Simulation summary

At the mTASK level, In2OS5Si2 (space group Cm) (keeping the Al2Si2S5O lattice) shows a calculated min. direct gap of 2.337 eV.
According to PBEsol, Cd3MnS3Se (space group Amm2) (under biaxial strain of -1% in the (001) plane) has a unit cell dimension a of 4.078 Å, a b of 8.140 Å, a length of lattice vector c of 11.78 Å, a density of 4.818 g cm⁻³, a mean nearest-neighbour (NN) spacing of 2.476 Å and a shortest S–neighbor distance in the first coordination shell of 2.403 Å.
According to r²SCAN, LaLuMgO4 (space group Aem2) (at p = 2 GPa) has a unit cell dimension a of 5.542 Å, a b of 5.384 Å, a length of lattice vector c of 11.86 Å, a density of 7.547 g cm⁻³, a mean nearest-neighbour (NN) spacing of 2.068 Å and a shortest Mg–neighbor distance in the first coordination shell of 1.950 Å.
According to HSEsol, P3Y2Zr (space group P-3m1) has an average DOS within approximately ±0.2 eV of the Fermi level of 0.222 states/eV per atom.
At the SevenNet-0 (machine-learned potential) level, Al4Cu2NiRh (space group Imm2) (remark: doubtful: it relaxed to a cell whose proportions differ from the given one's by over 8%) shows an enthalpy of formation of -0.57 eV/atom.
At the HSE06 level, O10Sr4Zr3 (space group I4/mmm) shows a calculated min. direct gap of 5.103 eV.
At the N12 level, MoPd2 (space group Cmcm) shows an enthalpy of formation of -0.09 eV/atom.
According to MACE-MPA-0 (machine-learned potential), Ta3Nb5N8 (space group P3m1) has an enthalpy of formation of -1.09 eV/atom.
At the HSE06 level, AsMgPPd5Y (space group P4mm) shows a calculated E_gap of 0.00 eV.
According to PBEsol, FeIn4 (space group Im-3m) (120° spiral spin structure) (remark: doubtful) has an average DOS within approximately ±0.4 eV of the Fermi level of 0.732 states/eV per atom, a largest single-site spin moment (m_max) of 1.352 Bohr magnetons and a total energy with respect to the ferromagnetically initialised state of 117.6 meV per Fe atom.
At the WC level, BiCu2LaO4 (space group P-3m1) shows a lowest zone-centre optic mode frequency (negative when imaginary) of 23.35 cm⁻¹.
At the r²SCAN level, NiSc5 (space group C2/m) (at p = 2 GPa) shows a unit cell dimension a of 11.00 Å, a b of 3.294 Å, a length of lattice vector c of 7.555 Å, a density of 3.707 g cm⁻³, a mean nearest-neighbour (NN) spacing of 2.773 Å and a shortest Sc–neighbor distance in the first coordination shell of 2.633 Å.
At the r²SCAN level, CuNbO3 (space group P21/c) (under biaxial strain of +1% in the (001) plane) shows an atomic volume of 11.1 Å3/atom. Experimentally, unstrained CuNbO3 (C2/m) has a volume of 13.54 Å³/atom (diffraction).
According to SevenNet-l3i5 (machine-learned potential), BaCu2F2PbSe2 (space group P4mm) has an atomic volume of 19.9 Å3/atom.
At the PBEsol level, CoMoPd2 (space group P4/mmm) shows a density of 11.25 g cm⁻³, a mean nearest-neighbour (NN) spacing of 2.637 Å, a unit cell dimension a of 3.729 Å, a length of lattice vector c of 3.903 Å and an average nearest-neighbor distance at the 12-coordinate Pd site of 2.678 Å.
According to PBEsol, Ag3Pt (space group I4/mmm) has an enthalpy of formation of 0.02 eV/atom.
At the BLYP level, Ba2HfO4 (space group I4/mmm) shows a calculated E_gap of 3.54 eV.
At the PBEsol level, HgMg4S3Se2 (space group Imm2) shows an atomic volume of 24.5 Å3/atom.
At the HSE06 level, CGeSi6 (space group Cmm2) (remark: doubtful: it includes the strain energy of another functional's geometry) shows an enthalpy of formation of 0.29 eV/atom.
At the AM05 level, In2SSe (space group P2/m) shows an enthalpy of formation of -0.46 eV/atom.
At the SevenNet-l3i5 (machine-learned potential) level, AlInLa4Rh4 (space group C2/m) (remark: without LO-TO splitting) shows a highest optical phonon frequency at Γ of 331 cm⁻¹.
According to HLE16, CTe2 (space group P42/mnm) has a CBM effective mass of 1.07 m_0.
According to SevenNet-l3i5 (machine-learned potential), AuNi9Pb2 (space group P4/mmm) has a bulk modulus B of 154 GPa.
At the HSE06 level, Fe5NiPt4 (space group Pmmm) (under biaxial strain of +2.4% in the (001) plane) shows an average DOS within approximately ±0.2 eV of the Fermi level of 0.368 states/eV per atom, a spin polarization near the Fermi level of -47.39 % and a largest single-site spin moment (m_max) of 3.537 Bohr magnetons.